Calculated properties

## Sr₂HfRuO₆ (strontium hafnium ruthenium oxide) [I4/m]
GGA-PBEsol results
unit cell dimension a: 5.615 Å
lattice constant c: 8.040 Å
crystallographic density Dx: 7.216 g cm⁻³
average nearest-neighbor distance: 2.110 Å
shortest Hf nearest-neighbour distance: 2.044 Å
first-shell Hf bond distance (max.): 2.045 Å

## ScAlN2 [Cm], -1% biaxial strain in the (010) plane
r²SCAN results
unit cell dimension a: 17.36 Å
unit cell dimension b: 3.345 Å
lattice constant c: 5.008 Å
crystallographic density Dx: 3.424 g cm⁻³
average nearest-neighbor distance: 1.928 Å
shortest Al nearest-neighbour distance: 1.846 Å

## PbSSeZn [P4/mmm], at 6 GPa
r²SCAN results
unit cell dimension a: 3.889 Å
lattice constant c: 5.639 Å
crystallographic density Dx: 7.470 g cm⁻³
average nearest-neighbor distance: 2.750 Å
shortest Zn nearest-neighbour distance: 2.750 Å
first-shell Zn bond distance (max.): 2.819 Å

## Ge4SSe2Te [Pm], -1.5% uniaxial strain along [010]
rev-vdW-DF2 results
unit cell dimension a: 4.534 Å
unit cell dimension b: 3.860 Å
lattice constant c: 11.00 Å
crystallographic density Dx: 5.246 g cm⁻³
average nearest-neighbor distance: 2.562 Å
shortest S nearest-neighbour distance: 2.441 Å

## K₂Au₄CdS₄ (potassium gold cadmium sulfide) [Ibam], +0.5% biaxial strain in the (010) plane
GGA-PBE results
unit cell dimension a: 7.123 Å
unit cell dimension b: 10.82 Å
lattice constant c: 14.91 Å
crystallographic density Dx: 6.397 g cm⁻³
average nearest-neighbor distance: 2.537 Å
shortest S nearest-neighbour distance: 2.327 Å
lab value: K2Au4CdS4 (Ibam): a = 6.973, b = 10.568, c = 14.69 Å (diffraction, on the paper's own axes)

## CoNiSb6 [C2/m], +2% biaxial strain in the (001) plane
GGA-PBE results
unit cell dimension a: 13.21 Å
unit cell dimension b: 9.362 Å
lattice constant c: 9.207 Å
crystallographic density Dx: 7.099 g cm⁻³
average nearest-neighbor distance: 2.570 Å
shortest Sb nearest-neighbour distance: 2.545 Å

## K2NiF4-type O₄Sr₂Zr, -2.4% uniaxial strain along [001]
GGA-PBEsol results
unit cell dimension a: 4.127 Å
lattice constant c: 12.33 Å
crystallographic density Dx: 5.225 g cm⁻³
average nearest-neighbor distance: 2.136 Å
shortest Sr nearest-neighbour distance: 2.313 Å
first-shell Sr bond distance (max.): 2.313 Å

## LiSbTe₂ [R3̄m]
GGA-PBEsol results
unit cell dimension a: 4.273 Å
lattice constant c: 20.77 Å
crystallographic density Dx: 5.823 g cm⁻³
average nearest-neighbor distance: 2.994 Å

## TaNbVN3 [P3m1], -1.5% uniaxial strain along [0001]
DFT-LDA results
unit cell dimension a: 2.859 Å
lattice constant c: 8.157 Å
crystallographic density Dx: 10.55 g cm⁻³
average nearest-neighbor distance: 2.123 Å
shortest V nearest-neighbour distance: 2.077 Å
first-shell V bond distance (max.): 2.083 Å

## ZrPtSi₄ (zirconium platinum silicide) [Amm2], at 12 GPa
GGA-PBEsol results
unit cell dimension a: 4.052 Å
unit cell dimension b: 3.469 Å
lattice constant c: 12.06 Å
crystallographic density Dx: 7.812 g cm⁻³
average nearest-neighbor distance: 2.568 Å
shortest Zr nearest-neighbour distance: 2.703 Å

## monoclinic aluminum niobate, -1.5% biaxial strain in the (001) plane
GGA-PBE results
unit cell dimension a: 12.07 Å
unit cell dimension b: 3.736 Å
lattice constant c: 6.595 Å
crystallographic density Dx: 4.308 g cm⁻³
average nearest-neighbor distance: 1.855 Å
shortest Al nearest-neighbour distance: 1.837 Å
lab value: AlNbO4 (C2/m): a = 12.156, b = 3.735, c = 6.489 Å (X-ray powder diffraction, on the paper's own axes)

## AsCa₂CoO₆ [C2/m]
PBE+U results
unit cell dimension a: 9.117 Å
unit cell dimension b: 5.419 Å
lattice constant c: 5.476 Å
lattice parameter β (conventional cell): 125.6 °

## BaCoNiO₅Sr [Pmmm], at 2 GPa
GGA-PBE results
unit cell dimension a: 3.753 Å
unit cell dimension b: 5.541 Å
lattice constant c: 5.562 Å
crystallographic density Dx: 6.067 g cm⁻³
average nearest-neighbor distance: 2.056 Å
shortest Ba nearest-neighbour distance: 2.753 Å

## KLaSn2O6 [P4/mmm]
GGA-PBEsol results
unit cell dimension a: 4.040 Å
lattice constant c: 8.157 Å
crystallographic density Dx: 6.378 g cm⁻³
average nearest-neighbor distance: 2.180 Å
shortest Sn nearest-neighbour distance: 2.006 Å
first-shell Sn bond distance (max.): 2.072 Å

## CuMnSb (copper manganese antimonide) [I4̄m2], -2% uniaxial strain along [110]
GGA-PBE results
unit cell dimension a: 4.296 Å
lattice constant c: 6.103 Å
crystallographic density Dx: 7.088 g cm⁻³
average nearest-neighbor distance: 2.635 Å
shortest Sb nearest-neighbour distance: 2.635 Å
first-shell Sb bond distance (max.): 2.635 Å

## intermetallic NiCu [P6̄m2], -2% biaxial strain in the (0001) plane
GGA-PBEsol results
remark: doubtful
unit cell dimension a: 2.425 Å
lattice constant c: 20.77 Å
crystallographic density Dx: 9.594 g cm⁻³
average nearest-neighbor distance: 2.425 Å
shortest Cu nearest-neighbour distance: 2.425 Å
first-shell Cu bond distance (max.): 2.549 Å

## Ag₅I₂PS₄ [Amm2]
GGA-PBEsol results
unit cell dimension a: 7.435 Å
unit cell dimension b: 11.21 Å
lattice constant c: 6.619 Å
crystallographic density Dx: 5.735 g cm⁻³
average nearest-neighbor distance: 2.365 Å
shortest I nearest-neighbour distance: 2.803 Å

## L11 CoPt [R3̄m], no spin
GGA-PBEsol results
unit cell dimension a: 2.659 Å
lattice constant c: 12.46 Å
crystallographic density Dx: 16.59 g cm⁻³
average nearest-neighbor distance: 2.583 Å
lab value: CoPt (phase not stated): density 15.74 g/cm³ (annealed, partially ordered)

## rubidium fluoride [P6₃/mmc]
GGA-PBE results
unit cell dimension a: 4.807 Å
lattice constant c: 5.700 Å
crystallographic density Dx: 3.042 g cm⁻³
average nearest-neighbor distance: 2.775 Å
lab value: RbF (NaCl structure, Fm-3m): density 3.8665 g/cm³

## LaCrO3 [Pm-3m]
GGA-PBEsol results
remark: not the ground state
unit cell dimension a: 3.851 Å
crystallographic density Dx: 6.946 g cm⁻³
average nearest-neighbor distance: 2.085 Å
lab value: a = 3.9 Å (diffraction); LaCrO3 (perovskite, Pnma): density 6.773 g/cm³ (from unit-cell volume)

## RhCo7 [C2/m], +1% uniaxial strain along [001]
GGA-PBEsol results
unit cell dimension a: 8.647 Å
unit cell dimension b: 4.965 Å
lattice constant c: 4.346 Å
crystallographic density Dx: 9.771 g cm⁻³
average nearest-neighbor distance: 2.448 Å
shortest Co nearest-neighbour distance: 2.411 Å

## Co₂Ag₂AlAs (cobalt silver aluminum arsenide) [P3m1], +4.5% uniaxial strain along [0001]
GGA-PBE results
unit cell dimension a: 4.004 Å
lattice constant c: 6.811 Å
crystallographic density Dx: 7.649 g cm⁻³
average nearest-neighbor distance: 2.444 Å
shortest Al nearest-neighbour distance: 2.314 Å
first-shell Al bond distance (max.): 2.314 Å

## intermetallic Hf₄CoCu [C2/m], +0.75% uniaxial strain along [010]
GGA-PBE results
unit cell dimension a: 11.22 Å
unit cell dimension b: 3.204 Å
lattice constant c: 6.380 Å
crystallographic density Dx: 12.64 g cm⁻³
average nearest-neighbor distance: 2.783 Å
shortest Cu nearest-neighbour distance: 2.812 Å

## LaPtBi [P-6m2], at 2 GPa
GGA-PBEsol results
unit cell dimension a: 4.653 Å
lattice constant c: 4.026 Å
crystallographic density Dx: 11.94 g cm⁻³
average nearest-neighbor distance: 2.910 Å
⟨dNN⟩ (La site, 12-fold coordination): 3.357 Å